How well do first-principles methods describe double perovskite Ca2AlNbO6?

Static dielectric constant. Experiment gives 30 (dielectric resonator). Calculations give 24.5 with PBE0, 21.5 with HSE06+D3, 22.5 with HSEsol, 23 with r2SCANh, 26.4 with B3LYP, 23.5 with r²SCAN, 24.5 with HSE, 22.1 with LDA, 29.9 with revPBE, 30.9 with RPBE, 24.2 with GGA-PBEsol, 29.4 with BLYP, 24.4 with PBE+D3 and 27.2 with GGA-PBE.